SrAg2GeSe4 (space group I222) by r²SCAN+rVV10 -> shear modulus 16 GPa, elastic modulus 43 GPa
α-Na2UO4 by r2SCAN meta-GGA -> shear modulus 37 GPa, elastic modulus 93 GPa
CaCu5-type YFe5 by r2SCAN meta-GGA -> shear modulus 60 GPa, elastic modulus 155 GPa
hexagonal SmPO4 by r²SCAN+rVV10 -> shear modulus 60 GPa, elastic modulus 152 GPa; vs measured: SmPO4 (P21/c): shear modulus 62 GPa (polycrystal), Young's modulus 160 GPa (polycrystal)